According to vdW-DF3-opt1, Re2S2TeSe in Imm2 has a DOS within ~0.4 eV of E$_{F}$ of 0.207 states/eV per atom and a mixing energy relative to ReSTe and ReSSe in the F$\bar{4}$3m structure of 12.60 meV/atom.
According to DFT (PBEsol), Ca1 Ge2 Mn2 in Fmmm has a DOS within ~0.4 eV of E$_{F}$ of 0.586 states/eV per atom, a spin polarization near the Fermi level of -25.70 % and a maximum spin magnetic moment on a single atom of 2.162 μ_B. When Ca1 Ge2 Mn2 (I4/mmm) is measured, the ordered moment is 2.7 μB (for Mn, 2 K, neutron diffraction).
At the DFT (PBEsol) level, Pb6GeSn5 in P3m1 shows a DOS within ~0.4 eV of E$_{F}$ of 0.277 states/eV per atom.
At the DFT (PBEsol) level, Au9 Ni2 Pt1 in C2/m shows a DOS within ~0.4 eV of E$_{F}$ of 0.690 states/eV per atom, a Hill shear modulus of 35.57 GPa, a VRH Young's modulus of 100.4 GPa, a largest normal-mode wavenumber at the simulation cell's Brillouin-zone center of 209.5 1/cm, a mixing energy relative to PtAu$_{3}$ and NiAu$_{3}$ in the R$\bar{3}$m structure of 0.641 meV/atom and a Poisson's ratio from the Hill-averaged bulk and shear moduli of 0.410.